[HSE] ZnAs [Pbca]: calculated band-gap energy = 0.9 eV [measured: band gap = 0.9 eV (diffuse reflectance)]
[HSE] Be2PH [#166]: calculated band-gap energy = 2.4 eV
[HSE] MgTl2S2 [#164]: calculated band-gap energy = 1.0 eV
[r²SCAN] BeFeMnB [#26]: calculated band-gap energy = 0.0 eV
[DD-r2SCANH with spin-orbit coupling] SrTa2O6 [P63/mcm]: calculated band-gap energy = 7.2 eV [measured: SrTa2O6 (Pnma): band gap = 4.4 eV (powder, diffuse-reflection absorption spectroscopy)]
[r²SCAN] CuMgGe [#62]: calculated band-gap energy = 0.0 eV
[G0W0 with spin-orbit coupling] LuTeF7 [#90]: calculated band-gap energy = 8.5 eV
[GW (G0W0@r2SCAN)] MgSiF6 [#14]: calculated band-gap energy = 13.7 eV
[HSE] Li5SiN3 [#44]: calculated band-gap energy = 3.6 eV
[HSE] GaYK2Te4 [#2]: calculated band-gap energy = 1.9 eV
[HSE] BiLi3F6 [#9]: calculated band-gap energy = 7.0 eV
[r²SCAN] CaPt2 [P63/mmc]: calculated band-gap energy = 0.0 eV
[DD-r2SCANH with spin-orbit coupling] ThCu2Ba2Se5 [#12]: calculated band-gap energy = 1.7 eV
[DD-r2SCANH] NaH2BCO5 [#4]: calculated band-gap energy = 10.7 eV
[r2SCAN+U] FeLiF4 [#152]: calculated band-gap energy = 4.4 eV
[HSE] OsAsTe [#14]: calculated band-gap energy = 1.7 eV
[r²SCAN] Fe3CuO6 [#155]: calculated band-gap energy = 0.4 eV
[HSE] RuMg2H4 [#63]: calculated band-gap energy = 1.6 eV
[HSE] Tl3Sb2O4F [Cm]: calculated band-gap energy = 2.0 eV
[r²SCAN] ZnCuHfSc [#129]: calculated band-gap energy = 0.0 eV
[r²SCAN] MnLi3PS [#24]: calculated band-gap energy = 1.7 eV
[GGA-PBE] CuCa2O2Br2 [#139]: calculated band-gap energy = 0.0 eV
[r2SCAN+U] VAuF6 [#2]: calculated band-gap energy = 1.1 eV
[r2SCAN+U] MoNiAgF6 [#146]: calculated band-gap energy = 2.6 eV
[GGA-PBE] RbZn2Sb2 [I4/mmm]: calculated band-gap energy = 0.0 eV
[r2SCANh] CdMg2Sb2 [#115]: calculated band-gap energy = 1.3 eV
[HSE] In2HgSiTe4 [#121]: calculated band-gap energy = 0.4 eV
[r2SCAN+U] NiFeO5P [#15]: calculated band-gap energy = 2.1 eV
[r²SCAN] SrTlCs2Br5 [#5]: calculated band-gap energy = 3.8 eV
[HSEsol] NaBeAs [Pnma]: calculated band-gap energy = 2.0 eV
[r²SCAN] AgPt2Si [#63]: calculated band-gap energy = 0.0 eV
[r²SCAN] DyLiS2 [#166] (remark: 4f levels left out): calculated band-gap energy = 2.4 eV